First-principles data

1. α-germanium monoselenide, ultrathin sheet, 3L: HSE06@PBE electron affinity χ 3.4 eV; vs measured: GeSe (Pnma): electron affinity 4.27 eV (ionisation energy less the band gap)